Computed values

* In$_3$P$_2$As in C2, monoclinic, (1 0 0)-oriented surface, 6.3 Å thick: evGW0@r2SCAN theoretical band gap 1.8 eV
* Te (tellurium) in Pm$\bar{3}$m, cubic, (0 0 1)-oriented surface, 9.5 Å thick: HSE06 theoretical band gap 0.0 eV [observed: bulk Te (P3221): band gap = 0.33 eV]
* SnAsSe$_3$ in P6$_3$mc, hexagonal, 2D sheet, 2L: HSE06+D3(BJ) theoretical band gap 0.0 eV
* Zr$_4$CN$_3$ in P$\bar{3}$m1, trigonal, (10$\bar{1}$0)-oriented surface, 13.8 Å thick: HSE12 theoretical band gap 0.0 eV
* BaCrO$_4$ (barium chromate) in I4$_1$/a, tetragonal: WC theoretical band gap 2.7 eV [observed: BaCrO4 (Pnma): band gap = 2.63 eV (powder, UV-visible diffuse reflectance)]
* Ir4InSe8 in F-43m, (001) surface, 5.3 Å film: HSE06 theoretical band gap 0.0 eV
* CoWP$_2$ (cobalt tungsten phosphide) in P6$_3$/mmc, hexagonal, (11$\bar{2}$0)-oriented surface, 6.5 Å thick: r²SCAN theoretical band gap 0.0 eV
* intermetallic PdAu$_4$Al in Amm2, orthorhombic, (0 1 0)-oriented surface, 4.0 Å thick: GGA-PBEsol theoretical band gap 0.0 eV
* Ni$_8$P (nickel phosphide) in I4/mmm, tetragonal, (1 1 0)-oriented surface, 10.3 Å thick: PBEsol+DMFT theoretical band gap 0.0 eV
* Zn$_3$SSe$_2$ in Cc, monoclinic, (0 1 0)-oriented surface, 5.9 Å thick: LDA theoretical band gap 1.9 eV
* MgCdSe2 in Cm: HISS+SOC theoretical band gap 2.7 eV
* YPd$_7$Si$_2$ (yttrium palladium silicide) in I4/mmm, tetragonal: HSE12 theoretical band gap 0.0 eV
* HfAs (hafnium arsenide) in Cmcm, orthorhombic, (0 0 1)-oriented surface, 4.4 Å thick: HSE06 (remark: doubtful) theoretical band gap 0.3 eV
* Cu2SiS3, (010) film, about 11 Å thick (on the ordered crystal's own axes), with Se for the outermost S: HSE06 theoretical band gap 1.1 eV
* CsTiTe$_2$ (cesium titanium telluride) in C2/c, monoclinic: r2SCAN+SOC theoretical band gap 0.9 eV
* W$_4$AlSe$_8$ (tungsten aluminum selenide) in F$\bar{4}$3m, cubic, (0 0 1)-oriented surface, 10.1 Å thick: r2SCAN+D3(BJ)+SOC theoretical band gap 0.0 eV
* AgZnInS$_3$ (silver zinc indium sulfide) in P1, triclinic: HSE06 theoretical band gap 1.6 eV
* Cs$_2$CuNiAs$_2$ (cesium copper nickel arsenide) in P1, triclinic: HISS theoretical band gap 0.0 eV
* Cu$_2$O$_3$ (copper(III) oxide) in Fdd2, orthorhombic, (1 1 0)-oriented surface, 3.7 Å thick: r²SCAN (remark: doubtful: the gap is so narrow that the bands may be crossed or inverted) theoretical band gap 0.1 eV
* intermetallic Y$_5$CuGa$_4$ in P4/mmm, tetragonal, (1 0 1)-oriented surface, 13.7 Å thick: r²SCAN theoretical band gap 0.0 eV
* HgSn3SbP in P21/m, (010) surface, 7.9 Å film: r²SCAN theoretical band gap 0.0 eV
* Sc$_6$Rh$_5$Ge (scandium rhodium germanide) in Immm, orthorhombic, (0 0 1)-oriented surface, 20.5 Å thick: HSE03 theoretical band gap 0.0 eV
* intermetallic Mg$_3$La$_3$PdIn$_2$ in P$\bar{6}$2m, hexagonal, (10$\bar{1}$0)-oriented surface, 6.6 Å thick: HSE06 theoretical band gap 0.0 eV
* Y2CuGa in Fm-3m, (110) surface, 12.3 Å film: optB88-vdW theoretical band gap 0.0 eV
* BeAs$_2$ (beryllium arsenide) in P2$_1$/c, monoclinic, (1 0 0)-oriented surface, 8.4 Å thick: HSE06 theoretical band gap 1.7 eV
* gray arsenic, 2D sheet, 3L: LDA theoretical band gap 0.0 eV [observed: bulk As (amorphous): band gap = 1.18 eV (300 K)]
* PdNi3 in R-3m: LDA theoretical band gap 0.0 eV
* intermetallic Pd$_4$Al in P2$_1$3, cubic, (0 0 1)-oriented surface, 6.6 Å thick: HSE06 theoretical band gap 0.0 eV
* Sc3GeS2 in Immm, (001) surface, 22.3 Å film: TASK theoretical band gap 0.0 eV
* NiB (nickel monoboride) in I4$_1$/amd, tetragonal, (1 1 0)-oriented surface, 6.2 Å thick: r2SCAN+rVV10 theoretical band gap 0.0 eV [observed: bulk NiB (Cmcm): band gap = 0 eV (metallic, no gap)]
* Pt4In, (100) film, about 9 Å thick ({310} on the underlying cubic axes), with Ni for the outermost Pt: optB86b-vdW theoretical band gap 0.0 eV
* HfMn$_4$P$_2$ (hafnium manganese phosphide) in P4$_2$/mnm, tetragonal, (0 0 1)-oriented surface, 9.0 Å thick: HSE06 theoretical band gap 0.0 eV